Calculated properties

HSEsol gives cadmium selenochromite spinel an a of 10.693 Å. When it is measured, a = 10.731 Å (diffraction).

r²SCANh gives zinc-blende silver monoiodide an a of 6.589 Å. As measured, AgI (F-43m) has a = 6.473 Å (sphalerite, 298 K).

HSE06 hybrid DFT gives O'3-sodium nickel dioxide an a of 5.344 Å, a length of lattice vector b of 2.805 Å, a unit-cell edge length c of 5.593 Å and a crystallographic angle β of 110.97 °. Measurements on NaNiO2 (C2/m) find a = 5.319, b = 2.845, c = 5.583 Å (Rietveld refinement of powder X-ray and neutron diffraction, on the paper's own axes).

optB86b-vdW gives Tl6SI4 (No. 128) an a of 9.162 Å and a unit-cell edge length c of 9.639 Å. Experimentally, it has a = 9.176, c = 9.588 Å (293 K, diffraction).

BEEF-vdW gives SrIn2As2 (P63/mmc) an a of 4.340 Å and a unit-cell edge length c of 18.447 Å. Experimentally, it has a = 4.222, c = 18.11 Å (hexagonal EuIn2P2 type, single crystal, 200 K, single-crystal X-ray diffraction).

r²SCAN+rVV10 gives marcasite ruthenium diphosphide an a of 5.110 Å, a length of lattice vector b of 5.892 Å and a unit-cell edge length c of 2.887 Å. When RuP2 (Pnnm) is measured, a = 5.117, b = 5.891, c = 2.871 Å (diffraction, on the paper's own axes).

AM05 predicts that alpha-dirhodium trioxide has an a of 5.103 Å and a unit-cell edge length c of 13.849 Å. When Rh2O3 (R-3c) is measured, a = 5.11, c = 13.83 Å (D5_1 type (corundum)).

HSE06+D3 gives C15 yttrium dialuminide an a of 7.732 Å. In experiments on it, a = 7.864 Å (X-ray diffraction).

rVV10 predicts that demicheleite-(I) (bismuth thioiodide) has an a of 8.639 Å, a length of lattice vector b of 4.233 Å and a unit-cell edge length c of 10.479 Å. When BiSI (Pnma) is measured, a = 8.46, b = 4.14, c = 10.15 Å (diffraction, on the paper's own axes).

MS2 gives chromium(III) oxide chloride (No. 59) an a of 3.190 Å, a length of lattice vector b of 3.880 Å and a unit-cell edge length c of 8.213 Å. Experiment gives CrOCl (Pmmn) a = 3.179 Å (on the paper's own axes).

r²SCANh predicts that Co2TiSi (No. 225) has an a of 5.713 Å. Experimentally, it has a = 5.729 Å (powder X-ray diffraction).

vdW-DF3-opt2 predicts that GdRu2 (No. 194) has an a of 5.233 Å and a unit-cell edge length c of 8.941 Å. When GdRu2 (P63/mmc) is measured, a = 5.276, c = 8.904 Å (MgZn2 type (C14)).

vdW-DF-cx gives pyrite-type nickel disulphide an a of 5.558 Å. In experiments on it, a = 5.676 Å (135 K, diffraction).

r²SCANh predicts that D022 VNi3 (I4/mmm) has an a of 3.475 Å and a unit-cell edge length c of 7.101 Å. Measurements on it find a = 3.54, c = 7.22 Å (diffraction).

r²SCAN0 gives GdAs (Fm-3m) an a of 5.897 Å. Experimentally, it has a = 5.862 Å (298 K).

r2SCAN meta-GGA predicts that CdI2-type germanium(II) iodide (No. 164) has an a of 4.269 Å and a unit-cell edge length c of 7.183 Å. Measurements on GeI2 (P-3m1) find a = 4.249, c = 6.833 Å (hexagonal, single crystal).